At the PBE level, Ga3AlO6 [R3] (+2% biaxial strain in the (0001) plane) shows a volume per atom of 10 Å³/atom.

At the LDA level, trigonal Cd3S2Te [No. 156] (biaxial ε∥ = -1%, (0001) plane) shows a volume per atom of 27 Å³/atom.

According to PBEsol, Mn3Co3GaSi [P4mm] has a ρ_calc of 8.204 g/cc, a ⟨dNN⟩ of 2.401 Å, a lattice parameter along the a axis of 3.866 Å, a lattice parameter c of 5.950 Å and an average Si-site bond length (12 nearest neighbors) of 2.515 Å.

At the LAK level, a nanosheet of Sb2Ge3O9 (uniaxial strain of +0.5% in the sheet plane, transverse to the shortest primitive vector) shows a VBM depth below vacuum of 6.7 eV.

At the SevenNet-l3i5 (machine-learned potential) level, Y5ScTa2O14 [C2/m] shows a lowest q = 0 optical phonon frequency ν_opt (minus sign if imaginary) of -184.5 1/cm.

According to PBEsol, orthorhombic PbSi3C2Ge2 [No. 35] (remark: doubtful: it includes the strain energy of another functional's geometry) has a formation energy per atom of 0.4 eV per atom.

According to r2SCAN, monoclinic Li4Cd2PbGeS8 [No. 6] (0.5 GPa) has a lattice parameter along the a axis of 6.473 Å, a cell parameter along the b axis of 7.922 Å, a lattice parameter c of 6.903 Å, a ρ_calc of 3.701 g/cc, a ⟨dNN⟩ of 2.366 Å and an average Pb-site bond length (4 nearest neighbors) of 2.492 Å.

According to LDA, cubic Al [No. 225] has a volume per atom of 16 Å³/atom. Experiment gives it a volume of 16.41 Å³/atom (diffraction).

According to r2SCAN, trigonal Ga2AlP2As [No. 156] has a formation energy per atom of -0.6 eV per atom.

At the PBEsol level, rock-salt ScN [No. 225] (biaxial ε∥ = +4.5%, (001) plane) shows a ρ_calc of 4.092 g/cc, a ⟨dNN⟩ of 2.191 Å, a shortest N–neighbor distance in the first coordination shell of 2.191 Å, a first-shell N bond distance (max.) of 2.337 Å and an out-of-plane strain normal to (001) of -2.030 %. When unstrained ScN (cubic, Fm-3m) is measured, the density is 4.21 g/cm³ (theoretical (fully dense) density).

At the PBEsol level, tetragonal Pd5ZnSe [No. 123] shows a D(E) averaged from about 0.2 eV below to about 0.2 eV above EF of 0.249 states/eV per atom.

At the PBEsol level, hexagonal Ag3Cu3Sn2 [No. 187] shows a D(E) averaged from about 0.2 eV below to about 0.2 eV above EF of 0.263 states/eV per atom.

At the PBEsol level, orthorhombic ZrS2 [No. 29] (remark: without LO-TO splitting) shows a top zone-centre optical mode of 377 1/cm. As measured, ZrS2 (P-3m1) has a highest zone-centre phonon of 335 cm⁻¹ (Raman at room temperature).

At the PET-OMat-S (machine-learned potential) level, trigonal TiO2 [No. 152] shows a volume per atom of 20 Å³/atom. In experiments on TiO2 (P42/mnm), the volume is 10.41 Å³/atom (diffraction).

At the GW (G0W0 from PBE) level, rock-salt LiCl [No. 225] shows a calculated band gap Eg of 9.1 eV. When LiCl (Fm-3m) is measured, the band gap is 9.4 eV (NaCl structure).

At the PBEsol level, CrCoF2Cl2 [Cmmm] shows a lowest q = 0 optical phonon frequency ν_opt (minus sign if imaginary) of -31.36 1/cm.